pyrochlore Dy2V2O7: theory against experiment

Lattice constant a: measured: 10.039 Å (X-ray diffraction) | calculated: PBE+U 10.11 Å